First-principles data

compound, space group, case, functional, remark, result, experimental value
InP, -, +3.6% shear strain between [110] and [001], PET-OMAD-S (machine-learned potential), -, lowest optical-branch frequency at the BZ center (negative for an imaginary mode) 292.0 cm-1, -
Ti9Nb, P-6m2, -, r2SCAN meta-GGA, -, N(E) within ~0.2 eV of EF 1.081 states/eV per atom, -
Au3NiSn4, Pmma, -, MACE-MPA-0 (machine-learned potential), -, Voigt–Reuss–Hill shear modulus 21.10 GPa; aggregate Young's modulus Y (VRH) 58.17 GPa; VRH Poisson's ratio 0.379; longitudinal wave speed cL in a polycrystal 3.211 km/s; S-wave velocity of the polycrystalline material 1.419 km/s; elastic Debye temperature θD 169.5 K, -
CaAlGe, P-6m2, -, DFT (PBEsol), -, ΔEf -0.5 eV atom⁻¹, -
Zr2FeCu3, R-3m, -, PET-OMat-S (machine-learned potential), without LO-TO splitting, highest-frequency Γ mode without LO–TO splitting 310 cm-1, -
Cd2Zn3S5, R3m, -1% biaxial strain in the (11-20) plane, mBJ, -, conduction-band effective mass 0.27 mₑ, -
Au3In, P-3m1, -, DFT (PBEsol), -, average Fermi velocity 9.505 10⁵ m/s, -
MgHg5S6, Cm, -, r2SCAN meta-GGA, -, ΔEf -0.5 eV atom⁻¹, -
perovskite BaSnO3, -, -, PBE0@PBE, -, calculated bandgap energy 3.4 eV, band gap = 3.1 eV (perovskite)
CoNiCu, Cm, -, MACE-MPA-0 (machine-learned potential), -, ΔEf 0.1 eV atom⁻¹, -
rhombohedral LaAlO3, R-3c, +0.8% biaxial strain in the (0001) plane, DFT (PBE), -, lattice parameter a 5.454 angstrom; length of lattice vector c 13.14 angstrom; theoretical density 6.295 g/cm3; nearest-neighbor distance averaged over all atoms 2.045 angstrom; shortest O–neighbor distance in the first coordination shell 1.931 angstrom; first-shell O bond distance (max.) 1.931 angstrom, "unstrained LaAlO3 (R-3c): a = 5.365, c = 13.111 Å (neutron powder diffraction); unstrained LaAlO3 (rhombohedral perovskite, R-3c): density = 6.51 g/cm³"
SnSiO4, P2_1, "-1.5% biaxial strain in the (010) plane, other dimensions held", DFT (PBEsol), -, nearest-neighbor distance averaged over all atoms 1.744 angstrom; shortest Si–neighbor distance in the first coordination shell 1.623 angstrom; first-shell Si bond distance (max.) 1.643 angstrom, -
TaNbW2C2N2, Pmm2, +3% biaxial strain in the (001) plane, r2SCAN meta-GGA, -, N(E) within ~0.2 eV of EF 0.068 states/eV per atom; average in-plane stress (tensile positive) 23.02 GPa, -
MoTe2, -, 2D sheet, DFT (PBEsol), -, work function Φ 4.5 eV, -
Ag2GaAl3, Pmmm, at 3 GPa, revPBE, -, volume per atom 19 Å^3/atom, -
HfVO4, Pc, spins ferromagnetic, DFT-LDA, -, N(E) within ~0.4 eV of EF 0.387 states/eV per atom; DOS spin polarization near EF 88.40 %; largest atomic spin magnetic moment 0.956 Bohr magnetons, -
α-NaCoO2, -, -, DFT (PBE), -, volume per atom 10 Å^3/atom, -
KLaTi2O6, Fm-3m, -, HSE06 hybrid DFT, doubtful: it includes the strain energy of another functional's geometry, ΔE vs. Pmm2 order 58.86 meV atom⁻¹, -
Cu2SiO3, Cmc21, -, DFT (PBEsol), -, calculated smallest direct gap 1.408 eV, -
Al3B4N7, Cm, -, r2SCAN+rVV10, -, conduction-band effective mass 0.46 mₑ, -
GeSnI4, -, "2D sheet, +1.5% biaxial strain in its plane", PBE+D3(BJ), doubtful, directionally averaged hole effective mass (harmonic mean) 0.930 mₑ, -
VFePt3Ni3, P-4m2, -, PET-OMat-S (machine-learned potential), -, c44 112.2 GPa; VRH Poisson's ratio 0.314; longitudinal wave speed cL in a polycrystal 4.836 km/s; S-wave velocity of the polycrystalline material 2.521 km/s; elastic Debye temperature θD 355.8 K, -
AgH4GaO4, P2/m, -, PET-MAD-S 1.6+D3(BJ) (machine-learned potential), -, volume per atom 9 Å^3/atom, -
Pt4S3Se3Te2, Pm, -, vdW-DF-cx, -, N(E) within ~0.4 eV of EF 0.263 states/eV per atom, -
ZnHgSeTe, Pmm2, -, PBEsol+D3, -, volume per atom 28 Å^3/atom, -
B2 RuAl, -, +1% biaxial strain in the (001) plane, DFT (PBEsol), -, volume per atom 13 Å^3/atom, unstrained RuAl (Pm-3m): volume = 13.39 Å³/atom (diffraction)
ideal beta-cristobalite SiO2, -, +1% biaxial strain in the (111) plane, DFT (PBEsol), -, strain energy 2.994 meV atom⁻¹; average in-plane stress (tensile positive) 2.773 GPa, -
Li4SiCS6, C2, -, optB88-vdW, doubtful: it includes the strain energy of another functional's geometry, ΔEf -0.9 eV atom⁻¹, -
MnNBr, P-6m2, at 4 GPa, r2SCAN+rVV10, not the ground state, net magnetic moment μ 1.3 μB/atom, -
InGaNSb, R3m, -1.6% uniaxial strain along [0001], DFT (PBEsol), doubtful, average Fermi velocity 4.116 10⁵ m/s; strain energy 1.600 meV atom⁻¹, -
Sr2IrO4, I4/mmm, on the lattice of Sr2HfO4, DFT-LDA, -, N(E) within ~0.2 eV of EF 0.610 states/eV per atom; largest atomic spin magnetic moment 0.000 Bohr magnetons, "unstrained Sr2IrO4 (single-layer Ruddlesden-Popper, tetragonal, I41/acd): ordered moment = 0.29 μB (for Ir, neutron powder diffraction)"
Ta2O5, Cmmm, -3.6% biaxial strain in the (001) plane, DFT (PBEsol), -, calculated bandgap energy 2.2 eV, unstrained Ta2O5 (phase not stated): band gap = 4.0 eV